Computed values

AsF$_{6}$K$_{2}$Tl in R3 was studied in rev-vdW-DF2, where its calculated E$_{g}$ equals 4.17 eV. BaAuSi2Ge in I4mm was studied in DFT-HSE06, where its bulk elastic modulus equals 73 GPa. HfNi6Al in P-6m2 was studied in DFT-r2SCAN, where its formation energy from the elements equals -0.39 eV per atom. Within HSE06+D3(BJ), Bi4SOSe2Cl4 in No. 8 is found to have a calculated E$_{g}$ of 2.09 eV. Within DFT-PBEsol, B$_{3}$N$_{6}$NaSr$_{4}$ in Im-3m is found to have a cell volume per atom of 15.0 Å3/atom. In experiments on B3N6NaSr4 (Im-3m), the volume is 15.48 Å³/atom (diffraction). Cd$_{5}$Se$_{2}$Te$_{3}$ in R3m was studied in DFT-r2SCAN, where its ρ$_{calc}$ equals 5.617 g/cc, its average nearest-neighbor distance equals 2.739 Å, its unit cell dimension a equals 4.520 Å, its lattice parameter c equals 55.29 Å and its mean Cd-site bond distance (CN = 4) equals 2.769 Å. Within DFT-HSE06, CaLa2Cd3 in P4/mmm is found to have a formation energy from the elements of -0.37 eV per atom. Hf4GaPb in I422 was studied in MACE-MPA-0 (machine-learned potential) (remark: without LO-TO splitting), where its highest phonon wavenumber at q = 0 (without LO–TO splitting) equals 180 cm⁻¹. InGa3Sb4Se4 in Cm was studied in HSE06+D3(BJ), where its cell volume per atom equals 28.5 Å3/atom. Within DFT-HSE06, Cd$_{2}$Mg$_{3}$Se$_{6}$Zn in P3m1 is found to have a calculated E$_{g}$ of 2.12 eV. Within r2SCAN+D3(BJ), Ga5N2P3 in R3m is found to have a formation energy from the elements of -0.34 eV per atom. Within DFT-r2SCAN, Al$_{3}$As$_{7}$GaIn$_{3}$ in R3m is found to have a formation energy from the elements of -0.48 eV per atom. Within r2SCAN-L, MoNbO$_{9}$W in P3m1 is found to have a calculated E$_{g}$ of 0.00 eV. CdMg$_{2}$Se$_{6}$Zn$_{3}$ in P3m1 was studied in DFT-PBEsol, where its Θ$_{D}$ (elastic) equals 231.3 K. InGaSe2 in P-1 was studied in DFT-PBEsol, where its cell volume per atom equals 25.7 Å3/atom. Al$_{2}$AsGa$_{2}$In$_{2}$Sb$_{5}$ in P1 was studied in DFT-PBEsol, where its formation energy from the elements equals -0.13 eV per atom. BaGa$_{3}$Rh$_{2}$ in P6/mmm was studied in r2SCAN+SOC, where its cell volume per atom equals 19.4 Å3/atom. AlAs$_{6}$In$_{6}$Sb in R3m was studied in PET-MAD-S 1.6 (machine-learned potential), where its cell volume per atom equals 28.4 Å3/atom. CaI$_{3}$In in Cmcm was studied in DFT-r2SCAN, where its ρ$_{calc}$ equals 4.421 g/cc, its average nearest-neighbor distance equals 3.184 Å, its unit cell dimension a equals 4.561 Å, its lattice parameter b equals 15.11 Å, its lattice parameter c equals 11.68 Å and its mean I–neighbor distance (2 nearest neighbors) equals 3.137 Å. Within DFT-r2SCAN, thortveitite-type Ge$_{2}$O$_{7}$Sc$_{2}$ (ε$_{biax}$ = +3% in the (100) plane) (remark: without LO-TO splitting) is found to have a highest phonon wavenumber at q = 0 (without LO–TO splitting) of 1009 cm⁻¹. Within DFT-HSE06, Sc2RuPd in P4/mmm is found to have a cell volume per atom of 17.0 Å3/atom. Within DFT-PBEsol, MoN$_{4}$NbZr$_{2}$ in Pmm2 is found to have an electronic density of states near the Fermi level (within about 0.2 eV) of 0.440 states/eV per atom, an arithmetic mean of the Voigt and Reuss shear moduli of 171.5 GPa, a Hill Young's modulus E$_{H}$ of 432.9 GPa, a VRH Poisson's ratio of 0.262, a polycrystalline longitudinal elastic wave velocity v$_{l}$ of 8.079 km/s and a polycrystalline shear wave velocity of 4.588 km/s. Within DFT-PBEsol, Cd$_{2}$Hg$_{2}$Se$_{3}$Te in R3m (remark: without LO-TO splitting) is found to have a highest phonon wavenumber at q = 0 (without LO–TO splitting) of 188 cm⁻¹. Within DFT-r2SCAN, WC-type MoP is found to have a formation energy from the elements of -0.70 eV per atom.